Cu2CsF7 in P4/mmm
functional: r²SCAN
calculated minimum direct energy gap: 1.54 eV

VCuO3 in Cmcm
functional: HSE06
calculated minimum direct energy gap: 1.02 eV

BaPdAs2 in Cmcm
functional: HSE06
calculated minimum direct energy gap: 0.77 eV

LaAuO6Se in P-1
functional: HSE06
calculated minimum direct energy gap: 3.56 eV

LiSbS2 in Pna21
functional: r²SCAN
calculated minimum direct energy gap: 0.84 eV

PtBr4 in P2/c
functional: HSE06
calculated minimum direct energy gap: 1.93 eV

CsAuO in I4/mmm
functional: PBE
calculated minimum direct energy gap: 1.34 eV

PtBaNaF in P4/nmm
functional: HSE06
calculated minimum direct energy gap: 1.96 eV
volumetric mass density: 6.56 g/cm3
E_hull (compound itself excluded from the hull): 181 meV atom⁻¹

Si-I
functional: HSE06
calculated minimum direct energy gap: 3.31 eV
lab value: smallest direct gap = 3.4 eV (298 K, at Γ)

Mn4La6P4O7 in R-3m
functional: r²SCAN
calculated minimum direct energy gap: 0.87 eV

ilmenite-type SnZnO3
functional: HSE06
calculated minimum direct energy gap: 3.44 eV
lab value: band gap = 3.7 eV (powder, optical absorption)

LaCsO2 in P-3m1
functional: HSE06
calculated minimum direct energy gap: 3.01 eV

RbGdTe4 in P4/nbm
functional: r²SCAN
calculated minimum direct energy gap: 0.68 eV

LiSb(BO3)2 in R-3
functional: PBEsol
calculated minimum direct energy gap: 3.82 eV

Np2Rb2Cs4O9 in Cmmm
functional: r²SCAN
calculated minimum direct energy gap: 1.45 eV

NOI in Pmc21
functional: HSE06
calculated minimum direct energy gap: 2.18 eV

ZrMgN2 in I-42d
functional: r²SCAN
calculated minimum direct energy gap: 2.79 eV

InNaO2 in I-42d
functional: PBE
calculated minimum direct energy gap: 1.54 eV
lab value: InNaO2 (rhombohedral delafossite, R-3m): band gap = 3.9 eV (powder, diffuse reflectance spectroscopy)

CrOF2 in Cc
functional: r²SCAN+U
calculated minimum direct energy gap: 0.34 eV

Ti2CaO5 in Cmcm
functional: HSE06
calculated minimum direct energy gap: 4.44 eV

C7H5N3S2 in P1
functional: r²SCAN+D4
calculated minimum direct energy gap: 3.34 eV

Na2SeO4 in Fddd
functional: HSE06
calculated minimum direct energy gap: 5.72 eV

BeNaN in Cmce
functional: HSE06
calculated minimum direct energy gap: 2.57 eV

OsCsCl6 in R-3
functional: HSE06
calculated minimum direct energy gap: 2.50 eV
volumetric mass density: 3.52 g/cm3

Lu2SbSe3I3 in Cm
functional: HSE06
calculated minimum direct energy gap: 2.78 eV

LiFeF4 in I41md
functional: HSE06
calculated minimum direct energy gap: 5.21 eV
volumetric mass density: 3.52 g/cm3

ZnO in F-43m
functional: HSE06
calculated minimum direct energy gap: 2.43 eV
lab value: band gap = 3.27 eV (zinc blende)

Cu3GdS3 in R-3
functional: r²SCAN
calculated minimum direct energy gap: 1.65 eV

ScKS2 in P63/mmc
functional: HSE06
calculated minimum direct energy gap: 3.71 eV

PbF2 in Fm-3m
functional: r²SCAN
calculated minimum direct energy gap: 5.07 eV
lab value: band gap = 5.84 eV (298 K, reflectance)

TiHf2N4 in Fd-3m
functional: HSE06
calculated minimum direct energy gap: 1.76 eV

IrBaNaH6 in F-43m
functional: HSE06
calculated minimum direct energy gap: 4.59 eV